Computed values

- Na2O in Fm-3m, (111) surface, 16.0 Å film: DFT-LDA calculated minimum direct band gap 1.706 eV
- hexagonal MoSSe in P-6m2, neutral Mo vacancy (next to 6 Se), 24-atom host supercell, chemical potentials taken from the elemental phases: r²SCAN+D3(BJ) E_f 5.56 eV
- tetragonal CdHgS2 in P-4m2, Au-for-Cd substitution, 1 out of 8: r2SCAN meta-GGA ΔE_sub 2.54 eV
- rhombohedral Mg2GeSiO6 in R3, neutral Ge vacancy, calculated in a cell of 40 atoms: DFT (PBEsol) mean radial shift ⟨Δr⟩ of the defect's first neighbours (negative if inward) 0.193 angstrom, maximum change in position of a host atom 0.332 angstrom
- hexagonal ScSn3 in P63/mmc, (0001) surface, 5.6 Å thin film: r2SCAN meta-GGA (remark: doubtful) E_vac − EF 4.05 eV
- hexagonal BaFe2Al9 in P6/mmm: DFT (PBE) unit cell dimension a 8.003 angstrom, cell length c 3.937 angstrom [experiment: a = 8.04 Å]
- hexagonal FePd (iron palladium) in P63/mmc, (10-10) surface, 4.6 Å thin film: DFT (PBE) density of states within about 0.2 eV of the Fermi energy 0.626 states/eV per atom, spin polarisation in the vicinity of the Fermi level -51.66 %, max. atomic spin moment ms 3.169 μB
- trigonal Pt3TeSe5 in P31m, Fe-for-Pt substitution, 1 out of 9: PET-OMat-S (machine-learned potential) (remark: doubtful: it includes the strain energy of another functional's geometry) ΔE_sub 0.64 eV
- orthorhombic ZrTi2O in Cmmm, (100) surface, 9.3 Å thin film: r2SCAN meta-GGA E_vac − EF 3.92 eV
- tetragonal BaCuRuAs2 in I-4m2, (100) surface, 8.3 Å thin film: DFT (PBE) density of states within about 0.2 eV of the Fermi energy 0.608 states/eV per atom
- cubic Ti2MoAl in Fm-3m, (110) surface, 6.7 Å thin film: DFT (PBE) E_vac − EF 4.48 eV
- monoclinic cobalt monogermanide in C2/m, (100) surface, 11.6 Å thin film: BLYP E_vac − EF 4.20 eV